| Crystal | Space group | experimental value | Method | Remark | Result |
|---|---|---|---|---|---|
| WMoN | Imma | - | hybrid DFT (HSE06) | - | N(E) within ~0.2 eV of EF 0.385 states/eV per atom |
| K2MgGeSe3S | Cm | - | DFT (r2SCAN) | - | average distance from Se to its 2 nearest neighbors 2.497 Å; average distance from S to its 2 nearest neighbors 2.362 Å |
| Sr2PtCu | R3m | - | MACE-MPA-0 (machine-learned potential) | - | ΔEf -0.49 eV/atom |
| spinel Zn2SnO4 | - | highest zone-centre phonon = 667 cm⁻¹ (inverse spinel, ceramic, 300 K, Raman spectroscopy) | MACE-MPA-0 (machine-learned potential) | without LO-TO splitting | ω_max(Γ) 625 cm^-1 |
| yellow-phase RbPbI3 | - | - | MACE-MPA-0 (machine-learned potential) | - | ΔEf -1.17 eV/atom |
| Nb6MoZn | I4/mmm | - | PET-OMat-S (machine-learned potential) | - | ΔEf 0.03 eV/atom |
| Ag2Al2SSe3 | C2 | - | TASK | - | electron effective mass m* 0.22 mₑ |
| TiRe3S6Te2 | P3m1 | - | rVV10 | - | N(E) within ~0.4 eV of EF 0.699 states/eV per atom; spin polarisation of the electronic states near the Fermi level 3.38 %; highest spin moment of any atom 0.121 μB |